Calculated properties

Compound & Symmetry & System & Theory & Mean atomic volume [Å^3/atom] & measured \\
\hline
PdPt$_3$SiGe$_3$ & Pm, no. 6 & - & PBEsol & 16 & - \\
ZrPt3Si3Ge & Pm & at 12 GPa & MACE-MPA-0 (machine-learned potential) & 15 & - \\
delafossite CuInO2 & R-3m & - & PBEsol & 14 & volume 13.60 Å³/atom (diffraction) \\
LaAsP$_2$ & C2/m, no. 12 & +3% (010) biaxial strain & r2SCAN & 22 & - \\
Mg2CaHgO4 & R3m & - & PET-OMat-S+D3(BJ) (machine-learned potential) & 12 & - \\
α-NiS & - & - & r2SCAN & 13 & volume 13.60 Å³/atom (diffraction) \\
Ga$_3$P$_2$Sb & P3m1, no. 156 & - & PET-OMAD-S (machine-learned potential) & 23 & - \\
LuNbO$_4$ & P$\bar{4}$m2, no. 115 & - & r2SCAN & 11 & - \\
Ta$_2$CN & P4/mmm, no. 123 & - & PET-OMAD-S (machine-learned potential) & 11 & - \\
FeCoPtNi & Pmmm & - & PET-OMat-S (machine-learned potential) & 12 & - \\
Hg & P6/mmm, no. 191 & - & PET-OMat-S (machine-learned potential) & 32 & Hg (P21/c): volume 45.13 Å³/atom (diffraction) \\
BaPbO$_2$S & P4/mmm, no. 123 & 10 GPa & r2SCAN & 18 & - \\
TiAg & Pm$\bar{3}$m, no. 221 & - & EAM (force field) & 18 & TiAg (P4/mmm): volume 17.17 Å³/atom (diffraction) \\
LaTaO$_4$ & P$\bar{4}$m2, no. 115 & - & MACE-MPA-0+D3(BJ) (machine-learned potential) & 12 & LaTaO4 (Cmc21): volume 13.61 Å³/atom (diffraction) \\
vacancy-ordered double perovskite Cs2SnCl6 & Fm-3m & +2.4% biaxial strain in the (001) plane & PET-OMat-S (machine-learned potential) & 35 & unstrained Cs2SnCl6 (Fm-3m): volume 30.77 Å³/atom (diffraction) \\
Ba2ZrTiO6 & Fm-3m & - & PBE & 14 & - \\
21R-SiC & - & [0001] axis strained uniaxially by +3% & non-SCC DFTB (tight binding) & 11 & unstrained SiC (P3m1): volume 10.34 Å³/atom (diffraction) \\
zinc-blende GaN & - & - & PET-OMat-S+D3(BJ) (machine-learned potential) & 12 & GaN (P63mc): volume 11.52 Å³/atom (diffraction) \\
NiAs-type MnSb & - & antiferromagnetic order between adjacent (0001) planes & RPBE & 21 & MnSb (P63/mmc): volume 21.57 Å³/atom (diffraction) \\
Sn2Si4C5Ge & P3m1 & -2% biaxial strain in the (0001) plane & rev-vdW-DF2 & 13 & - \\
C15 ZrMo$_2$ & - & - & r2SCAN & 18 & volume 18.36 Å³/atom (diffraction) \\
Ni3N & P6322 & -1% biaxial strain in the (0001) plane & PBE & 10 & - \\
GaAl$_2$H$_9$ & P$\bar{3}$m1, no. 164 & - & PET-OMat-S (machine-learned potential) & 10 & - \\
zinc-blende GaSb & F$\bar{4}$3m, no. 216 & - & PBEsol+D3(BJ) & 28 & - \\